r²SCAN+rVV10 run on SnFeNiMgSe4 in Pma2 (remark: the magnetic order is undecided) finished: net magnetic moment = 0.1 μB/atom
r²SCAN run on AgHg6InSi4O4F24 in C2 finished: calculated band gap = 0.2 eV
r²SCAN+U run on Mo2Y2O7 in I41/a finished: shear modulus = 92 GPa, Young's modulus = 239 GPa
HSE run on BaCaRe2O6 in Pmc21 finished: formation energy = -2.1 eV/atom
r²SCAN run on rock-salt ZrC in Fm-3m finished: volume = 13 Å³/atom; vs experimental value: volume 12.98 Å³/atom (298 K, diffraction)
r²SCAN+U run on InCoCuO4 in P2/m finished: largest atomic moment = 2.78 μB, magnetisation = 0.00 T, lead of parallel spins over the best other order = -82 meV per magnetic atom
r²SCAN run on Ag3InHfO5 in P21/m finished: net magnetic moment = 0.0 μB/atom
r²SCAN run on Ca2SiO4 in Fd-3m finished: bulk modulus = 150 GPa; vs experimental value: Ca2SiO4 (P21/c): bulk modulus 103 GPa (powder)
r²SCAN+U run on FeRbF4 in Pmmn finished: net magnetic moment = 0.0 μB/atom
r²SCAN+U run on V2Fe4CdO12 in Cmce finished: gain of a spin spiral over the lowest collinear order = 15.5 meV per magnetic atom, period of the spin spiral = 11 Å, angle from collinear of the spiral's nearest spins that turn = 69 °, twist of the spin spiral = 337 ° per nm
r²SCAN run on Fe6Sc3YSi2 in P3m1 finished: net magnetic moment = 0.0 μB/atom
r²SCAN run on Al11CrTi20 in P4/mmm finished: density = 4.13 g/cm³, cohesive energy = 4.58 eV/atom, states at Fermi level = 0.757 per eV per atom
r²SCAN+rVV10 run on I-Cu2WS4 in I-42m finished: volume = 21 Å³/atom
r²SCAN run on Ti4ON4 in Cmcm finished: shear modulus = 145 GPa, Young's modulus = 365 GPa
r²SCAN run on GaNb15 in Pm-3m, spin-paired calculation finished: formation energy = 0.0 eV/atom
r²SCAN run on NiW3 in Pbcm finished: density = 17.43 g/cm³, energy above competing phases = 36 meV/atom, cohesive energy = 7.13 eV/atom, states at Fermi level = 0.41 per eV per atom
r²SCAN run on Al14Au9Sm2 in I4/mmm finished: formation energy = -0.6 eV/atom
r²SCAN run on ZrAgO3 in P-1 finished: density = 6.34 g/cm³, energy above competing phases = 56 meV/atom, cohesive energy = 5.67 eV/atom, states at Fermi level = 0.15 per eV per atom
r²SCAN run on Li4MoO4 in Cmcm finished: formation energy = -2.0 eV/atom
r²SCAN run on PtCs2 in P63/mmc, spin-paired calculation finished: volume = 38 Å³/atom
r²SCAN+rVV10 run on Sn3Co3As4 in Pbca finished: formation energy = -0.1 eV/atom
r²SCAN run on CdO in Fm-3m finished: bulk modulus = 149 GPa; vs experimental value: bulk modulus 147 GPa (powder, high-pressure X-ray diffraction)
r²SCAN run on MoGa3Zn2O8 in P4322 finished: density = 6.32 g/cm³, energy above competing phases = 39 meV/atom, cohesive energy = 4.78 eV/atom
r²SCAN run on half-Heusler NiScSb, (110) face, spin-paired calculation finished: surface energy = 1.5 J/m2
r²SCAN run on Zr3C in R3 finished: density = 6.31 g/cm³, energy above competing phases = 22 meV/atom, cohesive energy = 6.70 eV/atom, states at Fermi level = 0.40 per eV per atom
r²SCAN run on Be9Mg2Si2 in I4/mcm finished: net magnetic moment = 0.0 μB/atom
spin-polarised G₀W₀@HSE06 run on CdCuO2 in C2/m, start: HSE06 finished: margin from the conduction edge up to the lowest empty d level by G0W0 from HSE06 = 1.24 eV
r²SCAN+U run on Ni2MoO5 in P-1 finished: density = 5.82 g/cm³, energy above competing phases = 43 meV/atom, states at Fermi level = 0.04 per eV per atom
PET-OMat, harmonic, on a structure that the potential relaxed and DFT didn't run on RuAuF7 in P21/c finished: lowest optical phonon at Γ (negative if imaginary) by a learned potential = 13 cm⁻¹, highest phonon at Γ without the LO shift by a learned potential = 678 cm⁻¹, lowest phonon among the waves that double the cell (negative if imaginary) by a learned potential = 8 cm⁻¹, top of the phonon spectrum by a learned potential = 678 cm⁻¹
r²SCAN run on Mn2SnGe in P21/m finished: volume = 18 Å³/atom
r²SCAN+rVV10 run on NiTeSe5 in P1 finished: largest atomic moment = 1.18 μB, magnetisation = 0.00 T, lead of parallel spins over the best other order = -90 meV per magnetic atom
r²SCAN run on FeCoSr4N4 in P21/m finished: formation energy = -0.7 eV/atom